DFT-r2SCAN gives ScGaTeO6 (P312) a magnetization M of 0.00 μB/atom.
DFT-r2SCAN gives SmNiGe (I4_1md) (remark: 4f levels left out) a calculated Eg of 0.00 eV.
DFT-r2SCAN gives Ru4AlSi3 (P4/mmm) a heat of formation of -0.73 eV per atom.
DD-RSH-CAM with spin-orbit coupling predicts that ZnAlAsSe (R3m) has a calculated Eg of 2.78 eV.
DFT-r2SCAN gives the (001) surface of Ba2PtAg (Pmn21) a γ_surf of 0.44 J/m^2.
a Pourbaix diagram (r²SCAN+rVV10, with tabulated energies of ions and oxides) gives rubidium metazirconate (Cmcm) (pH: 7) an aqueous decomposition free energy ΔG_pbx at 1.23 V and pH 7 of 0.60 eV per atom, a fraction of non-O, non-H atoms dissolved or released as gas at pH 7 and 1.23 V of 67 % and a V(O-containing solid products)/V(parent) at pH 7, E = 1.23 V of 0.3.
PET-MAD, on a structure that it relaxed and DFT didn't predicts that a (11-21)-oriented surface of LuAgPb (P-62m) has a H adsorption energy from a machine-learned potential (structure relaxed with the same potential) of -0.93 eV, an adsorption energy E_ads of OH (structure optimized and energy computed with a machine-learning interatomic potential) of -2.57 eV and a difference in adsorption energies (H minus OH) from geometry optimisation with a machine-learned force field of 1.64 eV.
DFT-PBEsol predicts that PuAl4 (Imma) has a f-electron excitation energy to the unoccupied bands in the Hubbard-I approximation of 1.3 eV.